DFT (PBE) predicts that Cu2InGaSe4 (I-42m) (+2.25% uniaxial strain along [001]) has a volume of 24.2 Å³/atom.

DFT (PBE) gives AlGaN2 (P3m1, trigonal) ([0001] axis strained by +3%, remaining dimensions unchanged) a calculated electronic band gap of 2.56 eV.

MACE-MPA-0 (machine-learned potential) gives HGaO2 (Pnnm, orthorhombic) an energy difference ΔE with respect to the Pmn21 phase of 9.82 meV per atom.

EAM (force field) predicts that Fe6PtNi5 (P4/mmm) (+1.6% uniaxial strain along [110]) has a volume of 11.5 Å³/atom.

PBE+D3(BJ) gives indium monotelluride (P63/mmc, hexagonal) a calculated electronic band gap of 0.24 eV. As measured, InTe (P63/mmc) has a band gap of 2.1 eV (film, 1 layer, scanning tunnelling spectroscopy).

PBE+D3(BJ) gives a two-dimensional crystal of BiSb3S6 (biaxially strained in plane by +1.6%) an energy difference ΔE with respect to the unstrained lattice of 3.567 meV per atom and a mean in-plane 2D stress (positive = tensile) of 1.256 N/m.

HSE06 hybrid DFT gives a sheet of CdNi2Br6 (+2% uniaxial strain in its plane, at right angles to a shortest lattice vector) an IP of 7.40 eV.

DFT (PBE) gives MnP-type iron monophosphide (Pnma, orthorhombic) (+4.5% (001) biaxial strain) a largest atomic spin magnetic moment of 0.762 μ_B. In the lab, unstrained FeP (MnP-type orthorhombic, helimagnetic, Pnma) shows an ordered moment of 0.46 μB (for Fe, neutron diffraction).

PBE+U predicts that FeLi4Te3O12 (P2, monoclinic) has a largest atomic spin magnetic moment of 4.300 μ_B.

DFT (PBEsol) predicts that SrCaHf2O6 (I-42m) (-2.4% biaxial strain in the (001) plane) (remark: doubtful) has a harmonic mean of the directional hole effective masses of 0.830 m₀.

DFT (PBEsol) gives B2AlN3 (P3m1, trigonal) a ΔE_f of -1.09 eV/atom.

DFT-LDA predicts that AlIn2P2As (Imm2, orthorhombic) (cell parameters taken from In2GaP2As) has a m_e* of 0.08 m₀.

DFT (PBEsol) predicts that Ni7Fe (C2/m, monoclinic) has a calculated electronic band gap of 0.00 eV.

PBE0@PBE predicts that Al2GaInSb4 (P-4m2, tetragonal) has a calculated minimum vertical band gap of 1.607 eV.

DFT (PBEsol) gives Ir3NdB2 (P6/mmm, hexagonal) a volume of 13.3 Å³/atom.

vdW-DF-C09 gives Bi4SnTe7 (P-3m1, trigonal) a m_e* of 0.11 m₀.

PW91 gives yttrium platinum bismuthide (F-43m, cubic) (under uniaxial strain of +0.8% in the [001] direction) a volume of 25.7 Å³/atom.

revPBE+D3(BJ) gives PbBa2 (Pnma, orthorhombic) (remark: doubtful: it includes the strain energy of another functional's geometry) a ΔE_f of -0.55 eV/atom. In the lab, PbBa2 (Pnma) shows a formation enthalpy of -201 kJ/mol.

DFT (PBEsol) gives Co2PAs (Pmc21, orthorhombic) a maximum distance from As to its first-shell neighbors of 2.386 Å.

DFT (PBE) predicts that AgRb4Cl5 (Immm, orthorhombic) has a volume of 33.8 Å³/atom.

DFT (PBEsol) gives NbTa3C4 (Cmmm, orthorhombic) (under uniaxial strain of -2% in the [010] direction) a DOS within ~0.2 eV of E_F of 0.332 states/eV per atom.

EAM (force field) gives PtFeNi6 (Fm-3m) (+0.75% biaxial strain in the (001) plane) a volume of 11.1 Å³/atom.

r2SCAN+SOC gives Ge2BiSb3Te8 (Pm, monoclinic) (-1.6% (001) biaxial strain) (remark: doubtful: the gap is so narrow that the bands may be crossed or inverted) a calculated electronic band gap of 0.04 eV.

r2SCAN meta-GGA predicts that MgGeO3 (P4mm) (at 1.5 GPa) (remark: doubtful) has a harmonic mean of the directional hole effective masses of 1.163 m₀.

DFT (PBE) predicts that SrRu2FeSn6 (Cmcm) has an a-axis length of 8.131 Å, a length of lattice vector b of 25.98 Å and a unit cell dimension c of 4.379 Å.

PBE+D3(BJ) predicts that BiAuTe2 (P3m1, trigonal) has a crystallographic density D_x of 8.415 g/cm3, a mean NN distance of 2.895 Å, a unit cell dimension c of 7.577 Å and a mean first-shell distance ⟨R⟩ for the Te site of 2.921 Å.

PET-OMat-S (machine-learned potential) gives CdI2-type ferrous iodide (remark: doubtful: it includes the strain energy of another functional's geometry) a ΔE_f of -0.20 eV/atom. When FeI2 (P-3m1) is measured, the formation enthalpy is -27 kcal/mol, or -0.39 eV/atom (298 K).

DFT (PBE) predicts that PbGe2SiO8 (C2, monoclinic) has a volume of 16.3 Å³/atom.

DFT (PBE) gives Al4AsSb3 (P-4m2, tetragonal) a lowest zone-center optical phonon frequency (negative if imaginary) of 58.67 cm⁻¹.

LAK gives Sn3Si (R3m, rhombohedral) (remark: doubtful) a DOS within ~0.2 eV of E_F of 0.030 states/eV per atom.

DFT (PBEsol) predicts that BiRbTe2 (P63/mmc, hexagonal) has a harmonic mean of the directional hole effective masses of 1.167 m₀, a Hill-averaged shear modulus G_H of 14.60 GPa, an aggregate Young's modulus Y (VRH) of 37.16 GPa, an elastic stiffness coefficient c11 of 44.54 GPa and an elastic stiffness coefficient c12 of 18.60 GPa.

DFT (PBEsol) predicts that HfMgSi2O7 (C2, monoclinic) has a harmonic mean of the directional hole effective masses of 2.342 m₀.